ZrTiTa2Si2 (I4mm) / PBEsol+DMFT / max. long-lived d moment (PM state): 0.093 Bohr magnetons / largest instantaneous d-electron local moment: 1.613 Bohr magnetons / quasiparticle mass renormalisation: 1.052
Ga7As3Sb4 (R3m) / PET-MAD-S 1.6+D3(BJ) (machine-learned potential) / softest optical mode frequency at q = 0 (negative if unstable): 30.14 1/cm / directionally averaged lattice thermal conductivity κ_L at 300 K: 19.92 W/m·K / κ_L perpendicular to c at 300 K: 21.94 W/m·K / phonon thermal conductivity along the c-axis at 300 K: 15.88 W/m·K / orientation-averaged phonon thermal conductivity at 300 K for isotopically pure material: 20.29 W/m·K
Zn5S2SeTe2 (R3m) / AK13 / orientationally averaged effective hole mass (harmonic average): 0.414 m₀
CdHgO2 (P63/mmc) / DFT-HSE06 / average volume per atom: 17 A^3/atom [experiment: CdHgO2 (C2/m): volume = 15.04 Å³/atom (diffraction)]
scheelite-type CaMoO4, biaxial ε_∥ = -2%, (001) plane / DFT-PBEsol (remark: without LO-TO splitting) / highest Γ-point phonon frequency: 888 1/cm [experiment: unstrained CaMoO4 (I41/a): highest zone-centre phonon = 877 cm⁻¹ (Raman spectroscopy)]
VTe2 (P-6m2), biaxial ε_∥ = +2%, (0001) plane / r²SCAN+rVV10 / magnetic moment per atom: 0.3 Bohr magnetons per atom
IrCoGeSi (Pmn21) / DFT-HSE06 / DOS within ~0.2 eV of E_F: 0.129 states/eV per atom
Ni5Cd (P4/mmm) / MS2 / DOS within ~0.2 eV of E_F: 0.808 states/eV per atom / spin polarization near the Fermi level: -57.87 % / maximum site-projected spin moment: 0.788 Bohr magnetons
wurtzite AlN (P63mc), -1.6% biaxial strain in the (11-20) plane / DFT-r2SCAN / average volume per atom: 10 A^3/atom [experiment: unstrained AlN (P63mc): volume = 10.43 Å³/atom (diffraction)]
Hf2Se4IBr3 (P1) / HSE06+D3(BJ) / calculated E_g: 1.9 eV
WNi3Mg2 (P4/mmm) / DFT-HSE06 / C33: 176.3 GPa / C44: 96.88 GPa / VRH Poisson's ratio: 0.278 / isotropic aggregate V_P: 5.193 km s⁻¹ / S-wave velocity of the polycrystalline material: 2.881 km s⁻¹ / Debye temperature from elastic constants: 403.2 K
4H-Au (P63/mmc) / LDA+SOC (remark: without LO-TO splitting) / highest Γ-point phonon frequency: 158 1/cm